Calculated properties

| Compound | Space group | observed | Method | ΔHf [eV atom⁻¹] |
|---|---|---|---|---|
| Li5PS4Cl2 | Amm2 | - | r2SCAN+rVV10 | -1.41 |
| BeSnN2 | I-42d | - | r²SCAN | -0.43 |
| TaGe | P213 | - | r²SCAN | -0.32 |
| Fe₁₁O₁₂ | P-1, No. 2 | - | HSE | -1.56 |
| Fe3Ni2 | P4/mmm | - | r²SCAN | -0.07 |
| ScAu₂ | I4/mmm, No. 139 | formation enthalpy -250.2 kJ/mol, or -0.8644 eV/atom (high-temperature direct synthesis calorimetry) | r²SCAN | -0.87 |
| Sr₂Ir₃O₈ | C2/m, No. 12 | - | r²SCAN | -1.61 |
| Ru₂BeGe | Fm-3m, No. 225 | - | r2SCAN+rVV10 | -0.27 |
| Ba5Y3Se8 | R-3m | - | r²SCAN | -2.20 |
| Mn₃Ni₅ | Cmmm, No. 65 | - | r2SCAN+rVV10 | -0.22 |
| RbAlSiO₄ | Pna2₁, No. 33 | - | PBE0 | -2.91 |
| HfFeGe | P-62m, No. 189 | - | r²SCAN | -0.54 |
| Zr₄Cr₄Si₇ | I4/mmm, No. 139 | - | r²SCAN | -0.60 |
| La₃Al₅O₁₂ garnet | - | - | HSE | -3.31 |
| Ca2NCl | R-3m | - | r2SCAN+rVV10 | -1.90 |
| SnSb₄Te | P2/m, No. 10 | - | r2SCAN+rVV10 | 0.01 |
| YV₆Sn₆ | P6/mmm, No. 191 | - | GGA-PBEsol | -0.28 |
| TiFeCoGe | F-43m, No. 216 | - | r²SCAN | -0.38 |
| La₁₆Ni₈O₃₃ | I-4, No. 82 | - | r²SCAN | -2.94 |
| TaNbC2 | R-3m | - | r²SCAN | -0.67 |
| LuMnSn₂ | Pbam, No. 55 | - | r²SCAN | -0.41 |
| Li₄P₂O₇ | P-1, No. 2 | - | r²SCAN | -2.54 |
| Zn₅Se₄S | I-4, No. 82 | - | r2SCAN+rVV10 | -0.85 |
| SrCa(CO₃)₂ | Pmc2₁, No. 26 | - | r2SCAN+rVV10 | -2.49 |
| Ti₈Nb | C2/m, No. 12 | - | r²SCAN | 0.03 |
| rock-salt ScSe | Fm-3m, No. 225 | - | r²SCAN | -1.80 |
| Li3RhAl4 | Im-3m | - | r²SCAN | -0.37 |
| perovskite NdScO₃ | - | - | r²SCAN | -3.79 |
| HfTi₃N₄ | R-3m, No. 166 | - | r²SCAN | -1.90 |
| CsSbO₃ | R-3, No. 148 | - | r2SCAN+rVV10 | -1.76 |
| ZrCo₆Ge₆ | P6/mmm, No. 191 | - | r²SCAN | -0.18 |
| Fe₅CoGa₂ | P-4m2, No. 115 | - | r²SCAN | -0.10 |